First-principles data

Crystal & Symmetry & System & Functional & Remark & V/N [Å³ per atom] & experiment \\
\hline
cubic Rb2PbCl6 & Fm-3m & - & DFT (PBEsol) & - & 29 & volume 29.43 Å³/atom (diffraction) \\
nickeline (NiAs) & P63/mmc & - & MS2 & - & 14 & volume 14.07 Å³/atom (diffraction) \\
hexagonal Zr2AgC & P63/mmc & - & PET-OMat-S (machine-learned potential) & - & 17 & - \\
cubic CuCr4AlTe8 & F-43m & uniaxial [110] strain of +2.4% & MACE-MPA-0 (machine-learned potential) & - & 27 & - \\
Ba2BiTaO6 & R-3 & -3% biaxial strain in the (10-10) plane & CHGNet 0.3.0 (machine-learned potential) & - & 16 & - \\
ZnSn3O4 & P4mm & - & rev-vdW-DF2 & - & 18 & - \\
rock-salt BP & - & - & PBEsol+D3 & - & 10 & BP (F-43m): volume 11.77 Å³/atom (diffraction) \\
triclinic ZnGe2O5 & P-1 & - & DFT (r2SCAN) & - & 10 & - \\
Cr3MnSi4 & R3 & - & DFT (LDA) & - & 11 & - \\
orthorhombic W2GeSi3 & Amm2 & +0.8% biaxial strain parallel to (001) & DFT (PBEsol) & - & 14 & - \\
MgGeN2 & R3m & - & PBE+D3 & - & 12 & - \\
orthorhombic HgGeMgO3 & Pmm2 & under 12 GPa & DFT (PBEsol) & - & 12 & - \\
triclinic CuWO4 & P-1 & uniaxial [010] strain of +0.5% & DFT (PBE) & - & 12 & unstrained CuWO4 (P-1): volume 11.02 Å³/atom (diffraction) \\
orthorhombic Pb2Si & Imm2 & uniaxial [100] strain of +1.5% & DFT (r2SCAN) & - & 34 & - \\
trigonal GaBNP & P3m1 & under 1 GPa & rev-vdW-DF2 & - & 13 & - \\
zinc-blende AlP & F-43m & - & GFN1-xTB (tight binding) & - & 21 & - \\
rhombohedral K2BiPb3 & R-3m & - & SevenNet-l3i5 (machine-learned potential) & - & 37 & - \\
tetragonal PbTiO3 & - & under 16 GPa & DFT (PBE) & - & 12 & PbTiO3 (P4mm) at ambient pressure: volume 12.66 Å³/atom (90 K, diffraction) \\
monoclinic Sc3Al2N5 & C2/m & - & DFT (PBE) & - & 10 & - \\
M'-YTaO4 & P2/c & - & DFT (PBEsol) & - & 12 & volume 12.22 Å³/atom (diffraction) \\
tetragonal YInAlN3 & P4mm & under 6 GPa & MACE-MPA-0 (machine-learned potential) & - & 12 & - \\
monoclinic NbMo5N6 & C2/m & uniaxial [001] strain of -3% & DFT (PBEsol) & - & 10 & - \\
ZnSiN2 & R3m & +2.4% biaxial strain in the (0001) plane & DFT (PBEsol) & - & 11 & - \\
hexagonal Ti2InN & P63/mmc & - & DFT (LDA) & - & 14 & - \\
Ca6BiPbN2 & Fm-3m & - & r2SCAN+SOC & - & 23 & - \\
cubic TiCo & Pm-3m & - & DFT (PBE) & not the ground state & 13 & - \\
monoclinic InCuO & C2/c & - & PBE+D3(BJ) & - & 18 & - \\
Co2GeSi & P21 & - & CHGNet 0.3.0+D3(BJ) (machine-learned potential) & - & 11 & - \\
trigonal HfTa2N3 & P-3m1 & - & PET-OMat-S (machine-learned potential) & - & 11 & - \\
rhombohedral ScInN2 & R-3m & -0.75% biaxial strain parallel to (0001) & AM05 & - & 12 & - \\
monoclinic TiVO4 & P21/c & -1.5% biaxial strain parallel to (001) & DFT (PBEsol) & - & 10 & - \\
monoclinic In4PAs2Sb & Cm & - & PET-MAD-S 1.6+D3(BJ) (machine-learned potential) & - & 29 & - \\